Simulation summary

According to PBE, Ta6BSi2 [P-62m] has a cell volume per atom of 15.6 A^3/atom.

At the PET-OMAD-S (machine-learned potential) level, RuO₂ [P4₂/mnm] shows a cell volume per atom of 10.3 A^3/atom. Experiment gives it a volume of 10.45 Å³/atom (diffraction).

At the revPBE level, V₂Se₅ [I4/mmm] shows a cell volume per atom of 36.3 A^3/atom.

According to PBEsol, CaMgGe [F-43m] (-1% biaxial strain in the (111) plane) has a cell volume per atom of 24.9 A^3/atom.

At the MACE-MPA-0+D3(BJ) (machine-learned potential) level, Ti₂Si₂N₄SO [Cm] (-1.5% (001) biaxial strain) shows a cell volume per atom of 12.6 A^3/atom.

According to PET-OMat-S (machine-learned potential), Y₃Cu₂ [P6₃/m] (+3% (112̄0) biaxial strain) has a cell volume per atom of 24.5 A^3/atom.

According to PBEsol, LiPSe2 [Cc] (+1.6% biaxial strain in the (100) plane) has a cell volume per atom of 20.8 A^3/atom.

At the LDA level, SrAu₂Se₄ [I4₁/a] shows a cell volume per atom of 24.2 A^3/atom.

At the revPBE level, CoNiSi₄ [P4/mmm] shows a cell volume per atom of 13.2 A^3/atom.

According to WC, fcc Co (ε_[111] = +1.5%, uniaxial) has a cell volume per atom of 10.6 A^3/atom. Experimentally, unstrained Co (Fm-3m) has a volume of 11.13 Å³/atom (diffraction).

According to LDA, MgS [P6₃mc] (-2% (0001) biaxial strain) has a cell volume per atom of 21.9 A^3/atom. When unstrained MgS (Fm-3m) is measured, the volume is 17.61 Å³/atom (diffraction).

According to PBE, Nd₂SbO₂ [I4/mmm] (-2% (110) biaxial strain) (remark: doubtful: the cell may not be fully relaxed) has a cell volume per atom of 20.9 A^3/atom.

According to PBE, Sr₂TiRuO₆ [I4/m] (-3% (110) biaxial strain) has a cell volume per atom of 11.8 A^3/atom.

At the CHGNet 0.3.0 (machine-learned potential) level, SiO2 [P6222] (+3% uniaxial strain along [1-100]) shows a cell volume per atom of 14.2 A^3/atom. Experimentally, unstrained SiO2 (P6222) has a volume of 13.23 Å³/atom (diffraction).

At the PBEsol+D3(BJ) level, Cd₄HgSe₅ [I4̄m2] shows a cell volume per atom of 28.1 A^3/atom.

According to GFN1-xTB (tight binding), cubic BAs has a cell volume per atom of 13.1 A^3/atom. Experimentally, it has a volume of 13.63 Å³/atom (diffraction).

At the CHGNet 0.3.0 (machine-learned potential) level, layered perovskite Sr₂RuO₄ shows a cell volume per atom of 14.1 A^3/atom. Measurements on it find a volume of 13.75 Å³/atom (diffraction).

According to CHGNet 0.3.0 (machine-learned potential), CuPt [P4/mmm] (at 3 GPa) has a cell volume per atom of 13.7 A^3/atom.

At the PET-OMat-S (machine-learned potential) level, Ce₂Ru₃Pt₃B₄ [P6/mmm] (ε_[0001] = -0.75%, uniaxial) shows a cell volume per atom of 13.9 A^3/atom.

According to PET-OMat-S (machine-learned potential), Pd3AuCu4 [Pmm2] (-2% uniaxial strain along [001]) has a cell volume per atom of 13.9 A^3/atom.

At the PBEsol level, BaPtP [P2₁3] shows a cell volume per atom of 23.1 A^3/atom.

According to r2SCAN, HgZnS₂ [Cm] has a cell volume per atom of 22.6 A^3/atom.

According to PBE, 4H-SiC [P63mc] (at 10 GPa) has a cell volume per atom of 10.1 A^3/atom. Experiment gives SiC (R3m) at ambient pressure a volume of 10.33 Å³/atom (diffraction).

At the PBE level, PdNiSi₂ [P2₁/m] shows a cell volume per atom of 13.7 A^3/atom.

At the PW91 level, InGaN₂ [P3m1] shows a cell volume per atom of 14.1 A^3/atom.

At the Stillinger-Weber (force field) level, ZnTe [P63mc] (+0.5% uniaxial strain along [0001]) shows a cell volume per atom of 28.4 A^3/atom. In experiments on unstrained ZnTe (F-43m), the volume is 28.08 Å³/atom (diffraction).

At the rev-vdW-DF2 level, TiMoS₂Se₂ [P3m1] shows a cell volume per atom of 19.3 A^3/atom.

According to r2SCAN, Zn₂SSe [P4̄m2] (+0.75% (001) biaxial strain) has a cell volume per atom of 21.2 A^3/atom.

According to PET-MAD-S 1.6 (machine-learned potential), Ge₂SiN₄ [Cc] (-1.5% (100) biaxial strain) has a cell volume per atom of 10.4 A^3/atom.

At the r2SCAN level, YLuRu₆C₄ [P6/mmm] (+1.5% (0001) biaxial strain) shows a cell volume per atom of 12.7 A^3/atom.

At the PBE level, In2GaAlO6 [P-6m2] (+1% uniaxial strain along [0001]) shows a cell volume per atom of 11.6 A^3/atom.

According to MACE-MPA-0 (machine-learned potential), Cu₂SnSiO₆ [R3] has a cell volume per atom of 10.9 A^3/atom.